DFT results

With GGA-PBEsol, we obtain for trigonal Eu2O3 in P-3m1 (on the lattice of Lu2O3) an average DOS within approximately ±0.2 eV of the Fermi level of 1.552 states/eV per atom, a DOS spin polarization near EF of 100 % and a largest atomic spin magnetic moment of 6.012 μB.
Calculations on rhombohedral Ba2PdTe in R-3m with rMS-RPBEl yield a formation energy per atom of -1.07 eV/atom.
With PET-OMat-S (machine-learned potential), we obtain for rhombohedral TiNb3Co7Ni in R3m a shear modulus (VRH average) of 107.9 GPa, a VRH-averaged elastic modulus E of 273.0 GPa, an elastic constant C11 of 349.2 GPa, an elastic constant C12 of 125.0 GPa, an elastic constant C13 of 111.9 GPa and an elastic constant C33 of 347.3 GPa.
With PET-OMat-S (machine-learned potential), we obtain for cubic CdS in F-43m (+3% uniaxial strain along [110]) a mean atomic volume of 26.4 A^3/atom. Experiment gives unstrained CdS (F-43m) a volume of 24.81 Å³/atom (diffraction).
Calculations on hexagonal LiI in P6_3/mmc with vdW-DF2 yield a bulk modulus B0 of 20 GPa. As measured, LiI (rocksalt, Fm-3m) has a bulk modulus of 19.2 GPa (298 K, room-temperature data).
With BEEF-vdW, we obtain for tetragonal Pt5NiPdSi2 in I-4m2 an average DOS within approximately ±0.2 eV of the Fermi level of 0.697 states/eV per atom.
Calculations on trigonal CoCu4In3 in P3m1 with r²SCAN yield a mean atomic volume of 16.3 A^3/atom.
With LDA, we obtain for rhombohedral Cd4PbTe5 in R-3m (at 1.5 GPa) (remark: doubtful) an average DOS within approximately ±0.2 eV of the Fermi level of 0.330 states/eV per atom.
With r²SCAN+rVV10, we obtain for monoclinic C8H32B6CrO2 in P2_1/c (at 1.5 GPa) (remark: not the ground state; doubtful: the cells may be in different spin or electronic states, so their differences needn't come from the stated change) a lattice parameter a of 8.760 Å, a length of lattice vector b of 8.261 Å, a lattice constant c of 12.10 Å, a crystal density of 1.260 g/cm³, a minimum first-shell coordination distance d_min of Cr of 1.940 Å and a ΔV/V0 of -5.269 %. Experimentally, C8H32B6CrO2 (P21/c) has a = 9.224, b = 8.725 Å (single crystal, 193 K, single-crystal X-ray diffraction, on the paper's own axes).
Calculations on rhombohedral Li8SF6 in R-3 with HSE yield a theoretical band gap of 6.43 eV.
With HSE, we obtain for rhombohedral In4Al3P5As2 in R3m (at 6 GPa) a ΔV/V0 of -6.786 %.
With DD-PBE0, we obtain for monoclinic AlNbO4 (+1.5% uniaxial strain along [010], other dimensions held) a theoretical minimum direct band gap of 6.252 eV.
Calculations on monoclinic C4H4O2 in P2_1 with HSE06+D3 yield a theoretical band gap of 5.04 eV.
Calculations on trigonal Sn6N6TeS2 in P-31m with PET-MAD-S 1.6 (machine-learned potential) yield a lowest optical phonon frequency at Γ (imaginary shown as negative) of -151.9 cm⁻¹.
Calculations on RuO2 in P42/mnm (-0.5% biaxial strain in the (110) plane) with PET-OMAD-S (machine-learned potential) yield a strain-induced change in total energy of 1.138 meV atom⁻¹ and a direction-averaged in-plane stress σip (positive for tension) of -3.517 GPa.
With PET-OMAD-S (machine-learned potential), we obtain for rhombohedral InGeSb in R3m (remark: without LO-TO splitting) a highest-frequency Γ mode without LO–TO splitting of 169 cm⁻¹.
With HSE, we obtain for scrutinyite (PbO2) (-0.8% uniaxial strain along [100]) a theoretical band gap of 0.18 eV. Experiment gives unstrained PbO2 (β, P42/mnm) an optical gap of 1.7 eV.
With GGA-PBEsol, we obtain for tetragonal LaAsO4 in I4_1/amd (-3% biaxial strain in the (001) plane, other dimensions held) (remark: doubtful: two programs disagree under PBEsol) a strain-induced change in total energy of 23.35 meV atom⁻¹.
With GW (G₀W₀@HSE06), we obtain for CGa4Cl6O in R3m (at 1 GPa) a theoretical band gap of 4.85 eV.
With r²SCAN, we obtain for tetragonal Ba2AuAg3Ge4 in P-4m2 (at 6 GPa) an average DOS within approximately ±0.2 eV of the Fermi level of 0.434 states/eV per atom.
With LDA, we obtain for trigonal Ta3Co7FeAl in P3m1 an average DOS within approximately ±0.4 eV of the Fermi level of 1.371 states/eV per atom, a DOS spin polarization near EF of -5.58 % and a largest atomic spin magnetic moment of 1.465 μB.
Calculations on Mn3Co2PtNi2 in Fmm2 with GGA-PBEsol (remark: doubtful) yield a total magnetic moment per atom of 0.00 μB/atom.
With r²SCAN, we obtain for monoclinic Ag5SbS4 in C2/m (+1% uniaxial strain along [100]) a mean atomic volume of 20.2 A^3/atom. As measured, unstrained Ag5SbS4 (Cmc21) has a volume of 20.80 Å³/atom (diffraction).
Calculations on Cu3N in Pm-3m (+3.6% shear strain between [001] and [110]) with LDA (remark: doubtful: the gap is so narrow that the bands may be crossed or inverted) yield a theoretical band gap of 0.02 eV. In the lab, unstrained Cu3N (anti-ReO3, Pm-3m) shows an optical gap of 1.92 eV (UV-vis absorption).
Calculations on tetragonal LiCdPS4 in I-4 with r²SCAN yield a mean atomic volume of 23.5 A^3/atom.
With SOGGA, we obtain for AgFeIr2 in Fm-3m a total magnetic moment per atom of 0.85 μB/atom.
With MS-B86bl, we obtain for A7 P in R-3m (-1% biaxial strain in the (0001) plane) a spectral reflectance at 589 nm of 59.52 %, a refractive index at 589 nm of 4.892, a k (589 nm) of 3.691, a refractive index at 193 nm of 1.360 and a k (193 nm) of 3.325. Experiment gives unstrained P (yellow, I-43m) a refractive index of 2.1442 (at 589 nm, 298 K).
With LDA, we obtain for hexagonal Ni2SnCuIn2 in P-6m2 a mean atomic volume of 16.4 A^3/atom.
Calculations on rhombohedral PbTiH4 in R-3m with vdW-DF-cx (remark: without LO-TO splitting) yield a highest-frequency Γ mode without LO–TO splitting of 1476 cm⁻¹.
With SevenNet-0 (machine-learned potential), we obtain for monoclinic Ta4VFe in C2/m a formation energy per atom of -0.08 eV/atom.
With DSH, we obtain for Be2Zn2STe3 in R3m a theoretical minimum direct band gap of 2.184 eV.
Calculations on triclinic ZnSnGePAs in P1 (-1% biaxial strain in the (001) plane) with LDA yield a mean atomic volume of 20.6 A^3/atom.